[HSE06] Li2MgS2 [Pmn21]: V/N = 18.6 Å3/atom
[r2SCAN+rVV10] RbAlGe3O8 [P-1]: V/N = 12.6 Å3/atom
[r2SCAN] LiCrO2 [Fd-3m]: bulk modulus B = 146 GPa [observed: LiCrO2 (R-3m): bulk modulus 161 GPa (powder, 300 K, synchrotron X-ray diffraction in a diamond anvil cell with neon)]
[PBE] B2 RhAl [Pm-3m]: V/N = 13.5 Å3/atom
[HSEsol] La2BrCl2 [C2/m]: computed energy band gap = 0.75 eV
[r2SCAN] LaMn6GaGe5 [Cm]: crystallographic density Dx = 6.98 g/cc, energy relative to competing phases = 136 meV atom⁻¹, atomisation energy per atom = 3.72 eV atom⁻¹, electronic DOS g(EF) = 0.47 per eV per atom
[r2SCAN+rVV10] Ca2C6S [R-3m]: E_f = -0.60 eV atom⁻¹
[HSE06] Rb3LiBe4As4 [P-3m1]: computed energy band gap = 1.55 eV
[PBE] Pr2Fe3B12 [Pmm2] (remark: 4f moments left out): net magnetization = 0.00 Bohr magnetons per atom
[HSE06] AlSiTe3 [R-3]: computed energy band gap = 1.81 eV
[HSE06] Rb2LiInF6 [Fm-3m]: computed energy band gap = 7.85 eV
[spin-polarised G₀W₀@HSE06] Ni(OH)3 [R3], start: HSE06: E(lowest unoccupied d) − E_CBM (G₀W₀/HSE06) = 0.00 eV
[HSE06] MgTiMo2O6 [Imm2]: computed direct band gap = 1.75 eV, crystallographic density Dx = 5.28 g/cc
[a learned potential, which relaxed it where DFT didn't] CuFePO5 [C2/c]: average atomic volume at the MLIP-relaxed geometry = 10.63 Å3/atom, formation energy (MLIP relaxation, no DFT) = -1.882 eV atom⁻¹, ML-predicted energy above hull at the ML-relaxed geometry = 15 meV atom⁻¹
[HSE06] RbTl2NbO4 [Imm2]: computed energy band gap = 3.72 eV
[r2SCAN+rVV10] CsCdSb [P4/nmm]: computed energy band gap = 0.00 eV